Calculated properties

* As3Cd3S2Sc3Se (Cm, monoclinic): DD-PBE0 theoretical band gap 2.31 eV
* CHf3 (Immm, orthorhombic), on the lattice of Ti3C: HSE theoretical band gap 0.00 eV
* ordered PbS0.5Se0.25Te0.25 (P4mm, tetragonal), +4.5% uniaxial strain along [100]: rev-vdW-DF2 energy relative to the unstrained cell 9.792 meV/atom, uniaxial stress, positive in tension 2.286 GPa
* AlLi2O4Rh (P2/m, monoclinic): HSE volume 8.7 Å³/atom
* C4Mo2NbSi (P3m1, trigonal): TM volume 12.1 Å³/atom
* Ag2Tl (Cm), on the lattice of Ag2Al: r²SCAN density of states within about 0.2 eV of the Fermi level 0.254 states/eV per atom
* ordered ZnSe0.5Te0.5 (R3m, rhombohedral): GGA-PBEsol volume 25.1 Å³/atom
* Sr2AlO3H (I4mm), -3% biaxial strain in the (110) plane: r²SCAN static dielectric constant 10.5
* CsMgSb3Zn3 (Pmm2, orthorhombic): r²SCAN density 5.154 g/cm³, mean distance to the nearest neighbour 2.880 Å, lattice constant a 4.462 Å, lattice constant b 4.532 Å, lattice constant c 11.45 Å, mean distance from the Sb site to its first shell of neighbours 2.788 Å
* MnGa2Se4 (I-4), -3.6% biaxial strain in the (001) plane: mBJ largest spin moment on one atom 4.222 μB; vs experiment: unstrained MnGa2Se4 (I-4): ordered moment 4.8 μB (for Mn, neutron powder diffraction at 4.2 and 3 K)
* ordered AlAs0.8Sb0.2 (I-4, tetragonal): r²SCAN formation energy -0.54 eV/atom
* AsCu5 (Cmmm, orthorhombic), on the lattice of Fe5As: r²SCAN (remark: doubtful: it relaxed to a cell whose proportions differ from the given one's by over 8%; without LO-TO splitting) highest zone-center phonon frequency 221 cm-1
* Bi2CuF8 (C2/m, monoclinic): SevenNet-l3i5 (machine-learned potential) (remark: without LO-TO splitting) highest zone-center phonon frequency 498 cm-1
* Pt2Sc3Zn (P4/mmm, tetragonal): HSE (remark: without LO-TO splitting) highest zone-center phonon frequency 309 cm-1
* O5Ta2 (C2/m, monoclinic), -1% biaxial strain in the (100) plane: r²SCAN static dielectric constant 20.4; vs experiment: unstrained O5Ta2 (phase not stated): static permittivity 25 (298 K, approximate)
* HfS2Se4Zr2 (P3m1, trigonal), -1.5% biaxial strain in the (0001) plane: r2SCAN+D3(BJ) lattice constant a 3.679 Å, lattice constant c 18.35 Å, density 5.720 g/cm³, mean distance to the nearest neighbour 2.614 Å, shortest distance from Hf to its first shell of neighbours 2.538 Å, longest distance from Hf to its first shell of neighbours 2.665 Å
* Er2BiTe (R-3m): r²SCAN (remark: doubtful: the cell isn't fully relaxed) net magnetic moment 1.33 μB/atom
* AlB2-type B2Nb, -0.8% biaxial strain in the (10-10) plane: HSE density of states within about 0.2 eV of the Fermi level 0.278 states/eV per atom, mean Fermi velocity 9.914 10⁵ m/s, energy relative to the unstrained cell 2.384 meV/atom, mean in-plane stress, positive in tension -5.632 GPa
* AsP2TeY4 (Cmmm, orthorhombic), on the lattice of Sc4AsP2Te: GGA-PBEsol (remark: without LO-TO splitting) highest zone-center phonon frequency 336 cm-1
* CdCsNaS2 (I-4m2, tetragonal): LDA+U elastic constant C13 16.94 GPa, elastic constant C33 39.31 GPa, elastic constant C44 11.55 GPa, Poisson's ratio (Hill average) 0.271, longitudinal speed of sound in a polycrystal 3.387 km/s, transverse speed of sound in a polycrystal 1.897 km/s
* AlB3N4 (Cm, monoclinic): r2SCAN+rVV10 volume 8.4 Å³/atom
* Bi3Mg4SbSr2 (Amm2, orthorhombic): PET-OMAD-S (machine-learned potential) volume 29.7 Å³/atom
* Cu2CaGeTe4 (I-42m), -1.6% biaxial strain in the (100) plane: GGA-PBEsol volume 29.2 Å³/atom
* CdZnSe2 (Cm): BEEF-vdW volume 27.1 Å³/atom
* Al3TaTi2 (Cmmm, orthorhombic): RPA@r2SCAN formation energy -0.36 eV/atom
* LaNPdSi (P4/nmm, tetragonal): HSE lowest optical phonon at the zone centre (negative if imaginary) 105.8 cm⁻¹
* ordered In0.75Ga0.25N (Pm, monoclinic): HSE theoretical smallest direct gap 1.065 eV
* CdCl6CsGa (P312, trigonal): N12-SX theoretical band gap 5.04 eV
* double perovskite Ba2O6SbSc: SevenNet-l3i5 (machine-learned potential) highest zone-centre vibration of the computed cell 700.2 cm⁻¹
* InPd3 (P6_3/mmc, hexagonal): HSEsol+SOC density of states within about 0.2 eV of the Fermi level 0.304 states/eV per atom
* Ga (Cmcm, orthorhombic), at 9 GPa: HSE theoretical band gap 0.00 eV; vs experiment: Ga (Cmce) at ambient pressure: band gap 0 eV (a metal, no gap)
* BiNi2PTe2 (Pm, monoclinic): revTPSS density of states within about 0.4 eV of the Fermi level 0.470 states/eV per atom